First-principles data

AlCd$_{3}$Pt$_{4}$ (space group I4/mmm, tetragonal) by DFT-PBEsol (remark: without LO-TO splitting) -> top optical phonon 253 cm-1
TiNbC2 (space group R3m), on the lattice of TiCrC2 by SevenNet-0 (machine-learned potential) (remark: without LO-TO splitting) -> top optical phonon 802 cm-1
Ga$_{2}$La$_{3}$ (space group I4/mmm, tetragonal), +3% isotropic strain within the (001) plane by DFT-PBEsol (remark: without LO-TO splitting) -> top optical phonon 125 cm-1
F$_{5}$Rb$_{4}$Tl (space group I4, tetragonal) by DFT-PBEsol (remark: without LO-TO splitting) -> top optical phonon 202 cm-1
cobalt monosilicide (space group Pnma, orthorhombic) by SevenNet-l3i5 (machine-learned potential) (remark: without LO-TO splitting) -> top optical phonon 418 cm-1; vs measured: CoSi (B20 cubic, P213): highest zone-centre phonon 423.4 cm⁻¹ (single crystal, 40 K, inelastic neutron scattering)
α-PbO2 (space group Pbcn), +1% uniaxial strain along [100], other dimensions held by PET-OMAD-S+D3(BJ) (machine-learned potential) (remark: without LO-TO splitting) -> top optical phonon 591 cm-1; vs measured: unstrained PbO2 (P42/mnm): highest zone-centre phonon 653 cm⁻¹ (Raman)
HfNSc$_{2}$ (space group Immm, orthorhombic), +2.4% isotropic strain within the (001) plane by DFT-PBEsol (remark: without LO-TO splitting) -> top optical phonon 497 cm-1
baddeleyite-type NOTa by DFT-PBEsol (remark: without LO-TO splitting) -> top optical phonon 827 cm-1; vs measured: highest zone-centre phonon 835 cm⁻¹ (powder, Raman at ambient conditions)
zinc monosulfide (space group P3m1, trigonal), -1% isotropic strain within the (10$\bar{1}$0) plane by DFT-PBEsol (remark: without LO-TO splitting) -> top optical phonon 344 cm-1; vs measured: unstrained ZnS (F-43m): highest zone-centre phonon 277 cm⁻¹ (Raman scattering at room temperature)
ordered TaSi$_{0.5}$Ge$_{1.5}$ (space group C2, monoclinic) by DFT-PBEsol (remark: without LO-TO splitting) -> top optical phonon 345 cm-1
ordered In$_{0.25}$Ga$_{0.75}$As$_{0.75}$Sb$_{0.25}$ (space group Pm, monoclinic) by DFT-r2SCAN (remark: without LO-TO splitting) -> top optical phonon 247 cm-1
HfSn2GeO8 (space group C2/m) by DFT-PBEsol (remark: without LO-TO splitting) -> top optical phonon 766 cm-1
ordered Si$_{0.75}$Ge$_{0.25}$TeI (space group P1, triclinic), -2.25% isotropic strain within the (010) plane by r2SCAN+D3(BJ) (remark: without LO-TO splitting) -> top optical phonon 489 cm-1
Pb2GeSn (space group Pmm2) by DFT (LDA) (remark: without LO-TO splitting) -> top optical phonon 201 cm-1
Al$_{2}$Ga$_{2}$N$_{3}$P (space group Cmm2, orthorhombic) by DFT-HSE06 (remark: without LO-TO splitting) -> top optical phonon 613 cm-1
T′-lanthanum copper oxide (space group I4/mmm, tetragonal), +3% isotropic strain within the (110) plane by DFT-HSE06 (remark: without LO-TO splitting) -> top optical phonon 483 cm-1; vs measured: unstrained La2CuO4 (Cmce): highest zone-centre phonon 684 cm⁻¹ (10 K, infrared reflectance with Kramers-Kronig analysis)
LiO$_{6}$Sc$_{2}$Ta (space group R3, rhombohedral), +2.25% biaxial (0001) strain at constant perpendicular cell length by DFT-r2SCAN (remark: without LO-TO splitting) -> top optical phonon 728 cm-1
Li2InRhO4 (space group P2/m) by DFT-PBEsol (remark: without LO-TO splitting) -> top optical phonon 503 cm-1
Cd$_{2}$KMg$_{2}$P$_{3}$ (space group R$\bar{3}$m, rhombohedral) by DFT-r2SCAN (remark: without LO-TO splitting) -> top optical phonon 382 cm-1
In5GaS8 (space group I-4), +2% uniaxial strain along [110] by DFT-PBEsol (remark: without LO-TO splitting) -> top optical phonon 319 cm-1
Na$_{2}$Sb$_{2}$Th (space group P$\bar{3}$m1, trigonal) by DFT-PBEsol (remark: without LO-TO splitting) -> top optical phonon 176 cm-1
AsLi$_{2}$Rb (space group Fm$\bar{3}$m, cubic) by PET-MAD-S 1.6 (machine-learned potential) (remark: without LO-TO splitting) -> top optical phonon 233 cm-1
Fe$_{7}$Pd$_{2}$ (space group P$\bar{3}$1m, trigonal) by DFT-PBEsol (remark: doubtful: the cells may be in different spin or electronic states, so their differences needn't come from the stated change; without LO-TO splitting) -> top optical phonon 291 cm-1
Au$_{2}$Pt$_{3}$ (space group R$\bar{3}$m, rhombohedral) by EAM (force field) (remark: without LO-TO splitting) -> top optical phonon 151 cm-1
Nb4AsP3 (space group C2) by DFT-PBEsol (remark: without LO-TO splitting) -> top optical phonon 404 cm-1
BaRh2Sb2 (space group I4/mmm) by HISS (remark: without LO-TO splitting) -> top optical phonon 236 cm-1
AuGa (space group P6$_{3}$/mmc, hexagonal) by DFT-HSE06 (remark: without LO-TO splitting) -> top optical phonon 155 cm-1
AlTaZr (space group Cmme, orthorhombic) by PET-OMAD-S (machine-learned potential) (remark: without LO-TO splitting) -> top optical phonon 310 cm-1
Cu$_{2}$GeHgS$_{2}$Te$_{2}$ (space group C2, monoclinic), -2% isotropic strain within the (010) plane by DFT-r2SCAN (remark: without LO-TO splitting) -> top optical phonon 345 cm-1
ordered In$_{0.25}$Ga$_{0.75}$N (space group Pmm2, orthorhombic) by DFT-PBEsol (remark: without LO-TO splitting) -> top optical phonon 666 cm-1
AgCo$_{2}$Zr$_{2}$ (space group Immm, orthorhombic), -0.75% isotropic strain within the (001) plane by EAM (force field) (remark: doubtful: it relaxed to a cell whose proportions differ from the given one's by over 8%; without LO-TO splitting) -> top optical phonon 304 cm-1
As$_{2}$CdRb$_{2}$Sr (space group P$\bar{4}$m2, tetragonal) by PET-MAD-S 1.6 (machine-learned potential) (remark: without LO-TO splitting) -> top optical phonon 190 cm-1